DFT results

BaSrZnMoO₆ [F-43m, No. 216] by LDA+U (remark: doubtful) => mh* (harmonic average over directions) 1.446 mₑ
InGa2P3 [I-4m2], +1.5% biaxial strain in the (001) plane by r2SCAN => energy relative to the unstrained structure 3.679 meV/atom, mean in-plane stress σ∥ (positive = tensile) 1.823 GPa
Zr₄CN [Cmmm, No. 65], +1% biaxial strain in the (010) plane by HSE06 => theoretical bandgap energy 0.0 eV
Pb₂TeBr₂ [C2/m, No. 12] by HSE06 => theoretical bandgap energy 2.3 eV
Mg₄ZnSe₅ [R-3m, No. 166] by OFR2 => theoretical direct band gap 1.589 eV
Hf₃S₃Se₂Te [R3, No. 146] by optB88-vdW => theoretical bandgap energy 0.5 eV
Mn₂AlSi₂ [P-3m1, No. 164] by r2SCAN (remark: not the ground state) => density ρ 4.660 g/cm3, mean distance to the closest neighbouring atom 2.340 Å, length of lattice vector a 4.130 Å, unit-cell parameter c 4.655 Å, Mn-site bond length averaged over the 11 nearest neighbours 2.543 Å
Cd3Hg2SeTe4 [I-4m2] by PBEsol => bulk modulus K 43 GPa
ScAlWO6 [P-31c] by PBEsol (remark: doubtful: two programs disagree under PBEsol) => static dielectric constant ε0 38
TiMoCu [P4/nmm, No. 129], -0.75% biaxial strain in the (100) plane by TASK => density of states within about 0.2 eV of the Fermi energy 0.456 states/eV per atom
In₂PSb [C2/m, No. 12] by LDA (VWN) => density of states within about 0.2 eV of the Fermi energy 0.473 states/eV per atom, mean Fermi velocity ⟨vF⟩ 8.125 10⁵ m/s
CaZnP [C2/m] by HSE12s => theoretical bandgap energy 1.2 eV
Hg7SeTe6 [R3m] by PET-OMAD-S (machine-learned potential) => G_VRH 10.91 GPa, VRH-averaged elastic modulus E 30.07 GPa, second-order elastic constant C11 60.89 GPa, second-order elastic constant C12 33.94 GPa, second-order elastic constant C13 28.45 GPa, second-order elastic constant C33 64.57 GPa
L12 NbRu₃ by optB88-vdW => density of states within about 0.2 eV of the Fermi energy 1.147 states/eV per atom, mean Fermi velocity ⟨vF⟩ 4.715 10⁵ m/s
stannite-type Cu₂HgGeS₄ by MACE-MPA-0+D3(BJ) (machine-learned potential) => mean atomic volume 20 Å³ per atom; vs measured: volume 19.84 Å³/atom (diffraction)
HfZrMoN₃ [P6₃mc, No. 186] by PBEsol => density of states within about 0.4 eV of the Fermi energy 0.457 states/eV per atom, G_VRH 121.4 GPa, VRH-averaged elastic modulus E 320.0 GPa, second-order elastic constant C11 472.0 GPa, second-order elastic constant C12 186.1 GPa, second-order elastic constant C13 203.2 GPa
GaGe₂Sb [I-42d, No. 122] by HSE06 => mean atomic volume 26 Å³ per atom
Mg₂HgZnSe₄ [P-4m2, No. 115] by PBEsol => formation enthalpy -0.8 eV/atom
CaCu₂Zn₂B [P4/mmm, No. 123] by PBEsol => formation enthalpy -0.1 eV/atom
GaAlN₂ [R-3m, No. 166], +0.75% uniaxial strain along [0001] by LDA => energy relative to the unstrained structure 0.924 meV/atom, uniaxial normal stress (compression negative) 4.493 GPa
AlBiSe3 [C2/m] by SCAN0 => theoretical direct band gap 2.459 eV
Cu₃AsS₄ [P-43m, No. 215], +3% biaxial strain in the (111) plane by PET-MAD-S 1.6 (machine-learned potential) (remark: without LO-TO splitting) => top zone-centre optical mode 307 cm^-1
YIrSi₃ [I4mm, No. 107] by r2SCAN => softest optical mode frequency at q = 0 (negative if unstable) 111.0 cm^-1
La2ZnAl3 [R-3m] by PBEsol => second-order elastic constant C33 121.1 GPa, second-order elastic constant C44 41.05 GPa, VRH Poisson's ratio 0.246, vL (polycrystal) 4.807 km s⁻¹, speed of sound (shear waves, polycrystal) 2.789 km s⁻¹, Debye temperature (elastic) 332.6 K